Formula	Space group	Method	Remark	Volume [Å³/atom]	measured
tin sesquiselenide (Sn₂Se₃)	#62	PET-OMAD-S (machine-learned potential)	-	25.9	-
Mg1 Pb1 Se1 Te1	#2	HSE	-	27.4	-
ordered YAs₀.₅P₀.₂₅Sb₀.₂₅	#65	GGA-PBEsol	-	24.4	-
manganese carbonate (MnCO₃)	#13	PET-OMat-S+D3(BJ) (machine-learned potential)	not the ground state	10.9	MnCO3 (R-3c): volume = 10.29 Å³/atom (295 K, diffraction)
As1 B1 Ba1 Ir2	#107	r²SCAN	-	19.4	-
ScRh2Sn	P4/mmm	r²SCAN	-	16.5	-
Pd7BiTe2	I4/mmm	r²SCAN	-	19.0	-
Br1 Fe1 O3 Sr2	#129	r²SCAN+D3(BJ)	-	16.8	volume = 16.72 Å³/atom (diffraction)
S1 Sb2 Se2	#166	DFT-LDA	-	25.2	-
Sn4Ge4SeSTe6	Pm	DFT-LDA	-	26.6	-
C1 Hf2 N4	#164	GGA-PBEsol	-	12.1	-
Ti2NbZn	I4/mmm	PET-MAD-S 1.6 (machine-learned potential)	-	16.4	-
Cl3 Rb1	#2	GGA-PBEsol	-	38.5	-
La1 Na1 Se2	#166	MACE-MPA-0 (machine-learned potential)	-	29.3	-
iron(III) tantalate (FeTaO₄)	#12	MACE-MPA-0 (machine-learned potential)	-	13.3	-
Mg1 Sc3 Zn1	#63	r²SCAN	-	21.5	-
Ge2 Pd1 Y2	#127	PET-MAD-S 1.6 (machine-learned potential)	-	20.6	-
ordered Hf₀.₅Zr₀.₅PdGe	#31	PET-OMat-S+D3(BJ) (machine-learned potential)	-	16.6	-
Al3GaS4I4	Cm	rVV10	-	29.6	-
Al1 Ga2 In1 N3 P1	#8	r²SCAN	-	14.2	-
Ge1 Hf1 O8 Si2	#35	HSE	-	9.3	-
Ba1 S1 Se1	#11	r²SCAN+D3(BJ)	-	30.2	-
Ge2 Mo1 V1 Zr1	#26	DFT-LDA	-	15.5	-
BaCaZnNSb	P21/m	WC	-	24.5	-
Cs3TaO4	I-42m	GGA-PBEsol	-	26.8	-
Al1 Po2 Tl1	#140	rMS-RPBEl	-	33.7	-
ordered Mg₀.₅Cd₀.₅S	#33	GGA-PBEsol	-	23.6	-
Mo2 Ni1 Ru3	#187	GGA-PBEsol	-	13.6	-
Cu1 Ni1	#12	GGA-PBEsol	-	10.8	-
hafnium pentatelluride (HfTe₅)	#8	r²SCAN+D3(BJ)	-	32.4	HfTe5 (Cmcm): volume = 32.95 Å³/atom (diffraction)
B4 U1 W1	#65	GGA-PBEsol	-	10.2	-
Pt2 Si3 W1	#26	MACE-MPA-0 (machine-learned potential)	-	14.8	-